When β-cristobalite SiO2 (Fd-3m) (+1% (111) biaxial strain) is calculated with DFT-PBEsol, the V/N is 17 Å³ per atom. In experiments on unstrained SiO2 (Fd-3m), the volume is 15.04 Å³/atom (diffraction). When an isolated sheet of LaBr2 is calculated with DFT-PBEsol, the density of states within about 0.2 eV of the Fermi energy is 1.494 states/eV per atom. When ScTaO4 (P-4m2) is calculated with DFT-PBE (remark: without LO-TO splitting), the highest-frequency Γ mode without LO–TO splitting is 658 1/cm. We ran DFT-HSE06 on Sc2AlN3 (P-3m1) (under uniaxial strain of +1.2% in the [0001] direction) and found that its calculated E_g is 1.5 eV. We ran r2SCAN+D3(BJ) on AlSb (F-43m) and found that its V/N is 29 Å³ per atom. When it is measured, the volume is 28.86 Å³/atom (diffraction). We ran DFT-r2SCAN on YScIn4N6 (Cm) and found that its average In-site bond length (4 nearest neighbors) is 2.172 angstrom. We ran AM05 on ordered CdS0.5Se0.5 (P-4m2) and found that its shear modulus (VRH average) is 17.46 GPa, its Hill-averaged Young's modulus is 47.28 GPa, its C11 is 83.23 GPa, its C12 is 31.87 GPa and its C13 is 47.19 GPa. When ordered Ge0.25Si0.75O2 (P-4m2) (P = 6 GPa) is calculated with DFT-PBE, the unit-cell parameter a is 5.281 angstrom, the lattice parameter c is 7.516 angstrom, the ρ is 2.257 g/cm^3 and the nearest-neighbor distance averaged over all atoms is 1.602 angstrom.